[HSE06@PBE] Si₂GeN₄ (P2₁/m): computed largest E_g near the Fermi energy = 5.230 eV, computed HOMO-LUMO energy gap ΔE_HL = 5.230 eV
[GGA-PBEsol] Ta₆Mo (001) surface (C2/m), d_slab = 14.5 Å: average nearest-neighbour interatomic distance = 2.747 angstrom, film thickness t from the outermost nuclear positions = 13.11 angstrom, shortest interatomic distance d_min = 2.679 angstrom
[GGA-PBEsol] TiTaNbN₃ (Pmm2), neutral V_Ta defect, supercell size: 24 atoms, reference: pure elements: defect formation energy = 3.00 eV
[HSE06@PBE] ordered Cd₀.₅Zn₀.₅Te (R3m): computed minimum direct band gap = 1.537 eV
[vdW-DF-cx] CdCl2 (R-3m), sheet, 2 layers: cleavage energy E_cl = 0.30 J/m2
[GGA-PBEsol] rock salt ScSb (001) surface (Fm3̄m), d_slab = 17.6 Å (remark: doubtful: it includes the strain energy of another functional's geometry): surface energy = 0.67 J/m2
[PBE+D3(BJ)] HfZrNbS6 (Cm): average spacing between adjacent layers = 5.715 angstrom
[DFT-LDA] Nb₂Cr₂CN (P4mm): lattice parameter along the a axis = 3.020 angstrom, c lattice constant = 7.162 angstrom, ρ = 8.027 g/cm3, average nearest-neighbour interatomic distance = 2.027 angstrom, shortest interatomic distance d_min = 1.958 angstrom
[GGA-PBEsol] TiSnSe (112̄0) surface (P3m1), d_slab = 6.7 Å: workfunction = 4.32 eV
[HSE06@PBE] hexagonal CdTe: computed energy gap = 1.50 eV; vs lab value: CdTe (P63mc): band gap = 1.47 eV (film, UV-Vis absorption)
[MEAM (force field)] Pt₃Ni₄ (100) surface (C2/m), d_slab = 16.0 Å: surface energy = 2.04 J/m2
[WC] Pb₃Sn₂Se₂Te₃ (010) surface (Imm2), d_slab = 12.5 Å (remark: doubtful: it includes the strain energy of another functional's geometry): surface energy = 0.19 J/m2
[optB88-vdW] NbSnS₄ (P2/m), 2D sheet, 2-layer-thick film: cleavage energy E_cl = 0.40 J/m2
[GGA-PBE] NiAs-type VP: mean atomic volume = 13.4 A^3/atom; vs lab value: volume = 13.62 Å³/atom (diffraction)
[r²SCAN] La3SiI5 (P-1), (100) surface, 7.8 Å film: average nearest-neighbour interatomic distance = 2.974 angstrom, film thickness t from the outermost nuclear positions = 7.172 angstrom, shortest interatomic distance d_min = 2.230 angstrom
[PET-OMat-S (machine-learned potential)] WMo2Ni2 (C2/m), (100) surface, 4.0 Å film: surface energy = 2.57 J/m2